With r2SCAN, we obtain for the (110) surface of ZrTi4Fe5 (P4/mmm) (6.3 Å film) (remark: doubtful) a surface energy γ of 2.13 J m⁻².
Calculations on a neutral Ba vacancy defect (Vac_{Ba}) in HfBaAs2 (P63/mmc) (32-atom cell) with BEEF-vdW yield a density of states N(E) averaged over approximately E_F ± 0.4 eV of 0.272 states/eV per atom.
With PBEsol, we obtain for Pb2BeMgP4 (I-4) a mean atomic volume of 23.2 A^3/atom.
With HISS+SOC, we obtain for neutral S on the Se site (S_{Se}) (site 2 of 2) in Cd7S4Se2Te (R3m) (42-atom cell) a calculated max. energy gap near E_F of 0.612 eV and a calculated gap between the highest occupied and lowest unoccupied levels of 0.612 eV.
Calculations on a neutral Y vacancy defect (Vac_{Y}) (next to 7 Pd, 6 Y and 1 Zn) in ZnPd2Y3 (P-3m1) (36-atom cell) with PBEsol yield a density of states N(E) averaged over approximately E_F ± 0.4 eV of 0.682 states/eV per atom.
Calculations on a substitutional Ge impurity at the Ga site (Ge_{Ga}) in NaCl-type gallium(II) telluride (1 in 27) with r2SCAN (remark: doubtful) yield a density of states N(E) averaged over approximately E_F ± 0.4 eV of 0.457 states/eV per atom.
With r2SCAN, we obtain for the (010) face of Ta3Zr2Ge4 (P21/c) (10.4 Å film) a surface energy γ of 2.22 J m⁻².
With HSE06, we obtain for a neutral O interstitial in Y3PO3 (P-1) (28-atom cell) a calculated max. energy gap near E_F of 2.158 eV and a calculated gap between the highest occupied and lowest unoccupied levels of 2.158 eV.
With WC, we obtain for a substitutional Sn impurity at the vanadium site (Sn_{V}) in AlVO4 (aluminum orthovanadate) (C2/m) (1 in 6) a cell spin magnetic moment of 1 Bohr magnetons and a maximum site-projected spin moment of 0.603 Bohr magnetons.
Calculations on the (100) face of Ga5N2P3 (Imm2) (7.1 Å film) with LDA (remark: doubtful: it includes the strain energy of another functional's geometry) yield a surface energy γ of 0.92 J m⁻².
With r2SCAN, we obtain for a substitutional Ta impurity at the Ti site (Ta_{Ti}) in AlNbTiC (P-3m1) (1 in 8) (remark: doubtful) a ΔE_sub of 0.15 eV.
With AM05, we obtain for Pd2LaMg10 (P-1) a density of states N(E) averaged over approximately E_F ± 0.4 eV of 0.514 states/eV per atom.
Calculations on the (001) face of BiCa2Na3O6 (Fddd) (10.0 Å film) with PBEsol yield an ionisation energy of 4.25 eV.
With PBEsol, we obtain for the (10-10) face of Mo2C (molybdenum hemicarbide) (P-31m) (18.0 Å film) a work function Φ of 4.44 eV. Experimentally, Mo2C (phase not stated) has a work function of 4.74 eV.
Calculations on the (100) face of LiNaSeO4 (I-4) (13.2 Å film) with HSE06 yield a calculated smallest direct gap of 5.844 eV.
Calculations on the (10-10) surface of Sc4Rh2CoPd (R-3m) (3.9 Å film) with r2SCAN yield a surface energy γ of 1.76 J m⁻².
Calculations on Sr3CaRu2O9 (P21/c) with PBEsol (remark: not the ground state) yield an E_form of -2.15 eV atom⁻¹.
Calculations on Ga2CdZnCu2S6 (P1) with r2SCAN yield a mean atomic volume of 19.8 A^3/atom.
Calculations on BaPtBi (P-6m2) with HSE06 yield a density of states N(E) averaged over approximately E_F ± 0.4 eV of 0.540 states/eV per atom.
With PBEsol, we obtain for a substitutional Pd impurity at the Mo site (Pd_{Mo}) in β-molybdenum diboride (R-3m) (7.14% Pd) a density of states N(E) averaged over approximately E_F ± 0.4 eV of 0.262 states/eV per atom.
Calculations on a substitutional I impurity at the S site (I_{S}) (site 4 of 6) in a sheet of Sb3AsS6 (1 in 18) with HSE06 (remark: doubtful: it relaxed to a cell whose proportions differ from the given one's by over 8%) yield a calculated max. energy gap near E_F of 1.119 eV and a calculated gap between the highest occupied and lowest unoccupied levels of 0.000 eV.
Calculations on Fe2Na2OSe2 (I4/mmm) with HSE06 yield a maximum site-projected spin moment of 3.450 Bohr magnetons. When it is measured, the ordered moment is 3 μB (powder, for Fe, 57Fe Mössbauer hyperfine field extrapolated to 0 K).
Calculations on the (10-10) face of D019 InTi3 (15.2 Å film) with v2-sregTM yield a density of states N(E) averaged over approximately E_F ± 0.2 eV of 1.238 states/eV per atom.
Calculations on a neutral Na vacancy defect (Vac_{Na}) in BiNaK2 (P63/mmc) (32-atom cell, from the pure elements) with PBEsol yield an E_form of 1.31 eV.